First-principles data

* InAlO3 in P63/mmc: PBE+D3(BJ) volume 11 Å^3/atom
* Si2CGe in Cm, No. 8: r2SCAN D(E) averaged from about 0.2 eV below to about 0.2 eV above E_F 0.101 states/eV per atom
* TiRuIr2O8 in Pmmm, No. 47, -1% isotropic strain within the (001) plane: PBE volume 11 Å^3/atom
* ReBC in P6_3mc, No. 186: PBE D(E) averaged from about 0.2 eV below to about 0.2 eV above E_F 0.247 states/eV per atom
* YInN2 in I41/amd: LAK calculated E_g 1.8 eV
* IrMoO5 in Amm2, +2.4% biaxial strain in the (001) plane: r2SCAN cell parameter a 3.853 Å, b 4.016 Å, lattice parameter c 12.27 Å, ρ_calc 6.439 g/cm^3, nearest-neighbor distance averaged over all atoms 1.913 Å, minimum distance from Ir to its nearest neighbors 1.926 Å
* ordered W0.875Mo0.125 in C2/m, No. 12, +0.5% isotropic strain within the (001) plane: GFN1-xTB (tight binding) total energy per atom referenced to zero strain 1.247 meV/atom, mean biaxial stress (tension positive) 2.194 GPa
* cubic SrHfO3 in Pm-3m: PBE calculated lowest direct bandgap 4.066 eV [measured: SrHfO3 (Pnma): band gap = 6.1 eV (film, spectroscopic ellipsometry)]
* ordered ThNBr0.5Cl0.5 in P2_1/m, No. 11, -1.5% isotropic strain within the (001) plane: LDA calculated lowest direct bandgap 2.530 eV
* InGaTe2 in P-6m2: SevenNet-l3i5+D3(BJ) (machine-learned potential) volume 32 Å^3/atom
* AlI3O9 in P6_3, No. 173: PBEsol formation energy -1.0 eV/atom
* Rb2SnF6 in P-3m1, No. 164: PBE ρ_calc 4.055 g/cm^3, nearest-neighbor distance averaged over all atoms 2.232 Å, cell parameter a 6.193 Å, lattice parameter c 4.976 Å, average nearest-neighbor distance at the 6-coordinate Sn site 2.004 Å
* WReSe3Te in P3m1, No. 156, P = 6 GPa: r2SCAN+D3(BJ) cell parameter a 3.338 Å, lattice parameter c 12.35 Å, ρ_calc 10.23 g/cm^3, nearest-neighbor distance averaged over all atoms 2.532 Å, average nearest-neighbor distance at the 6-coordinate W site 2.604 Å
* CrAl2B6 in R-3m: LDA (remark: doubtful) D(E) averaged from about 0.2 eV below to about 0.2 eV above E_F 0.092 states/eV per atom
* NiFe in C2/m, No. 12: PBE total magnetic moment per atom 1.6 Bohr magnetons per atom [measured: Fe0.5Ni0.5 (alloy, Fm-3m): saturation moment per atom = 1.69 μB (experimental value quoted from Swartzendruber et al.)]
* Mn2AuZn in P4/mmm, No. 123: PBEsol cell parameter a 3.170 Å, lattice parameter c 5.694 Å, ρ_calc 10.80 g/cm^3, nearest-neighbor distance averaged over all atoms 2.632 Å, minimum distance from Mn to its nearest neighbors 2.609 Å, largest Mn–ligand distance in the first coordination shell 3.170 Å